ReMo3S8 [P-6m2]
functional: PBE+D3(BJ)
volume per atom: 17.1 Å³ per atom

γ-TiAl, 3 GPa
functional: EAM (force field)
volume per atom: 16.4 Å³ per atom

ordered Mo0.75W0.25Te2, sheet
functional: revPBE
electronic density of states near the Fermi level (within about 0.2 eV): 0.196 states/eV per atom

B2 MgAg [Pm-3m]
functional: LAK
volume per atom: 19.1 Å³ per atom
observed: volume = 16.85 Å³/atom (diffraction)

ScSbS3, sheet
functional: PBEsol
remark: doubtful
valence band maximum below the vacuum level: 5.48 eV

AuMnSb [I-4m2]
functional: WC
remark: doubtful: it includes the strain energy of another functional's geometry
formation enthalpy: 0.16 eV per atom

YAlO3 [No. 62]
functional: optB88-vdW
formation enthalpy: -3.72 eV per atom
observed: formation enthalpy = -1813.4 kJ/mol (perovskite, 298 K)

MnO2 [No. 205], FM
functional: PBE+U
largest local magnetic moment (spin contribution): 3.222 Bohr magnetons
observed: MnO2 (rutile, P42/mnm): ordered moment = 2.34 μB (for Mn, neutron scattering)

Zr3Ge3N8 [No. 174]
functional: PET-OMAD-S+D3(BJ) (machine-learned potential)
formation enthalpy: -0.79 eV per atom

klockmannite CuSe, under uniaxial strain of +0.8% in the [0001] direction
functional: PET-OMat-S (machine-learned potential)
volume per atom: 20.5 Å³ per atom
observed: unstrained CuSe (P63/mmc): volume = 19.31 Å³/atom (diffraction)

ScTaO4 [Cmmm], -3.6% biaxial strain in the (001) plane, other dimensions held
functional: PBE
lowest ω_opt(Γ) (< 0 if imaginary): -29.63 cm^-1
average high-frequency dielectric constant: 5.303

ordered Mg0.5Zn0.5O [No. 156], 10 GPa
functional: HSE06@PBE
computed band gap: 3.84 eV
observed: Mg0.5Zn0.5O (alloy): band gap = 4.5 eV (film)

ordered W0.5Mo0.5O3 [No. 103]
functional: LDA
electron effective mass m*: 0.22 m_0

GaB3N4 [No. 44], 3 GPa
functional: HSE06@PBE
computed minimum direct band gap: 3.517 eV

Ni3Fe [No. 225]
functional: AM05
Fermi-surface average of v_F: 2.541 10⁵ m/s
largest local magnetic moment (spin contribution): 2.771 Bohr magnetons
observed: Ni3Fe (phase not stated): ordered moment = 2.97 μB (for Fe, ordered alloy, order about 0.9 assumed, neutron diffraction)

SnSi5C6 [No. 8], -3% isotropic strain within the (001) plane
functional: GFN1-xTB (tight binding)
computed minimum direct band gap: 2.059 eV